crystal, space group, experiment, functional, remark, average volume per atom [Å^3/atom]
YSi2, P6/mmm, volume 17.71 Å³/atom (diffraction), PET-MAD-S 1.6 (machine-learned potential), -, 19
TiAuZn2, "Fm-3m, No. 225", -, PET-OMAD-S (machine-learned potential), -, 15
NaMnCl3 (sodium manganese trichloride), "R-3, No. 148", volume 23.36 Å³/atom (diffraction), HSE, -, 24
Cs3BAs2, "C2/c, No. 15", -, r²SCAN, -, 40
IrCo2Pt, R-3m, -, GGA-PBEsol, -, 13
Mn8Co, "I4/mmm, No. 139", -, MACE-MPA-0 (machine-learned potential), not the ground state, 11
VWMoPd, "I4mm, No. 107", -, HSE, -, 15
Au6InSb, "P-6m2, No. 187", -, GGA-PBEsol, -, 18
Cd5ZnS4Te2, "Pmm2, No. 25", -, r²SCAN, -, 27
KAuSe, "Cmcm, No. 63", volume 29.27 Å³/atom (diffraction), r²SCAN, -, 30
SrMgZn2Ga2, "C2/m, No. 12", -, GGA-PBEsol, -, 20
Pt2Pd4In, "C2/m, No. 12", -, PET-MAD-S 1.6 (machine-learned potential), -, 16
Mg2Ge2P3Sb, "C2, No. 5", -, SevenNet-l3i5 (machine-learned potential), -, 25
VMoNi14, "Imm2, No. 44", -, HSE, -, 11
SrCaMg2Hg4Al4, "C2/m, No. 12", -, r²SCAN, -, 23
Mg2AgInS4, "Cm, No. 8", -, GGA-PBEsol, -, 23
YbIn3, Pm-3m, volume 24.60 Å³/atom (diffraction), SevenNet-0 (machine-learned potential), -, 26
Mo2Re2S5Se3, Pm, -, r²SCAN+D3(BJ), -, 19
Ti4NiPt, "P4/mmm, No. 123", -, AM05, -, 15
YFe2AsP, "Fmm2, No. 42", -, HISS+SOC, -, 14
cubic cadmium selenide, "F-43m, No. 216", CdSe (P63mc): volume 28.05 Å³/atom (diffraction), GGA-PBEsol, -, 28
Hg2Zn3S4Se, Cm, -, GGA-PBEsol, -, 22
Fr2NaAsBr6, "Fm-3m, No. 225", -, HSE, -, 36
Zr4Ga2BC, "P2/m, No. 10", -, PET-OMAD-S (machine-learned potential), -, 17